{"compound": "orthorhombic YVO3", "method": "HSE03", "magnetic moment per atom [Bohr magnetons per atom]": 0.40}
{"compound": "Cu5AgSn2", "space_group": "Pmm2", "method": "MACE-MPA-0 (machine-learned potential)", "Hill shear modulus [GPa]": 28.24, "Hill-averaged Young's modulus [GPa]": 77.02}
{"compound": "Sn2P", "space_group": "I41/amd", "method": "RPBE", "theoretical E_gap [eV]": 0.00}
{"compound": "V2Fe3CoGa2", "space_group": "R3m", "method": "DFT (PBEsol)", "crystallographic density Dx [g/cm3]": 8.601, "mean nearest-neighbour distance [Å]": 2.437, "lattice parameter a [Å]": 3.998, "c [Å]": 19.57, "average Fe-site bond length (first coordination sphere) [Å]": 2.522}
{"compound": "MoCSi", "space_group": "I4mm", "system": "+2% biaxial strain in the (001) plane", "method": "DFT (PBEsol)", "remark": "doubtful", "E(ε) − E(0) [meV per atom]": 10.12}
{"compound": "In2GaTe2Se", "space_group": "Immm", "system": "+3% uniaxial strain along [010], other dimensions held", "method": "DFT (PBEsol)", "theoretical E_gap [eV]": 0.00}
{"compound": "Mg2Co3Ni3C2", "space_group": "P-4m2", "system": "+3% biaxial strain in the (001) plane, other dimensions held", "method": "MACE-MPA-0 (machine-learned potential)", "E(ε) − E(0) [meV per atom]": 22.03, "mean in-plane stress (negative in compression) [GPa]": 10.02}
{"compound": "lanthanum oxide chloride (LaOCl)", "space_group": "P4/nmm", "method": "DFT (PBEsol)", "formation energy [eV per atom]": -3.27, "experiment": "formation enthalpy -1011 kJ/mol, or -3.493 eV/atom"}
{"compound": "chromium monosilicide (CrSi)", "space_group": "P6_3/mmc", "method": "AM05", "average volume per atom [A^3/atom]": 16.5, "experiment": "CrSi (P213): volume 12.33 Å³/atom (diffraction)"}
{"compound": "InAl3P4", "space_group": "R3m", "system": "+1.5% biaxial strain in the (10-10) plane", "method": "DFT (PBEsol)", "theoretical E_gap [eV]": 0.98}
{"compound": "HfPtS2Se2", "space_group": "P2/m", "system": "+1.12% shear strain between [001] and [010]", "method": "GW (G₀W₀@PBE)", "theoretical E_gap [eV]": 1.18}
{"compound": "ZrWC", "space_group": "P3m1", "method": "DFT (PBE)", "average volume per atom [A^3/atom]": 14.5}
{"compound": "ordered Si2.5Ge1.5C", "space_group": "I-4m2", "system": "+1% biaxial strain in the (001) plane", "method": "DFT (PBE)", "lattice parameter a [Å]": 3.606, "c [Å]": 25.79, "crystallographic density Dx [g/cm3]": 3.785, "mean nearest-neighbour distance [Å]": 2.167, "distance from silicon to the closest atom in its first coordination shell [Å]": 2.054, "longest center-to-vertex distance in the Si coordination polyhedron [Å]": 2.333}
{"compound": "Cu2NI", "space_group": "C2", "method": "PET-OMAD-S (machine-learned potential)", "formation energy [eV per atom]": 0.30}
{"compound": "ordered W0.5Mo0.5Ru3", "space_group": "P-6m2", "method": "DFT-LDA", "theoretical E_gap [eV]": 0.00}
{"compound": "ScCuTe2", "space_group": "P3m1", "system": "+2% uniaxial strain along [11-20]", "method": "PET-OMat-S+D3(BJ) (machine-learned potential)", "remark": "without LO-TO splitting", "maximum zone-center phonon frequency (no LO-TO splitting) [1/cm]": 232}
{"compound": "TiCo", "space_group": "Pm-3m", "system": "+0.75% biaxial strain in the (001) plane", "method": "r2SCAN meta-GGA", "remark": "without LO-TO splitting", "maximum zone-center phonon frequency (no LO-TO splitting) [1/cm]": 241}
{"compound": "Hg3PSb", "space_group": "Pmm2", "method": "DFT (PBE)", "theoretical E_gap [eV]": 0.00}
{"compound": "HfCo6Ge3Si3", "space_group": "P-6m2", "system": "+1.5% uniaxial strain along [11-20], other dimensions held", "method": "DFT (PBEsol)", "electronic density of states near the Fermi level (within about 0.4 eV) [states/eV per atom]": 0.689, "E(ε) − E(0) [meV per atom]": 2.805, "σ_uniaxial (tensile > 0) [GPa]": 5.057}
{"compound": "ZrPCl", "space_group": "P3m1", "system": "-1.6% biaxial strain in the (0001) plane", "method": "HSE06@PBE", "theoretical direct band gap [eV]": 2.583}
{"compound": "Ga2CS", "space_group": "R3m", "system": "-2% uniaxial strain along [0001]", "method": "DFT (PBE)", "strain averaged over the two transverse directions [%]": 0.251}
{"compound": "Ba3Ru2SnO9", "space_group": "Cmmm", "method": "SevenNet-l3i5 (machine-learned potential)", "remark": "without LO-TO splitting", "maximum zone-center phonon frequency (no LO-TO splitting) [1/cm]": 637}
{"compound": "CrGa4", "space_group": "C2/m", "system": "+1% biaxial strain in the (001) plane", "method": "DFT (PBE)", "lattice parameter a [Å]": 9.159, "b [Å]": 3.854, "c [Å]": 6.212, "crystallographic density Dx [g/cm3]": 6.732, "mean nearest-neighbour distance [Å]": 2.716, "distance from chromium to the closest atom in its first coordination shell [Å]": 2.790}
{"compound": "WNbS3Se", "system": "atomically thin sheet", "method": "DFT (PBE)", "remark": "doubtful", "E_vac − EF [eV]": 5.84}